DFT results

LDA gives 3R-MoS2 (R3m) (+0.75% shear strain between [0001] and [11-20]) (remark: without LO-TO splitting) a highest-frequency Γ mode without LO–TO splitting of 470 cm-1. When unstrained MoS2 (P63/mmc) is measured, the highest zone-centre phonon is 470 cm⁻¹ (300 K, infrared reflectivity).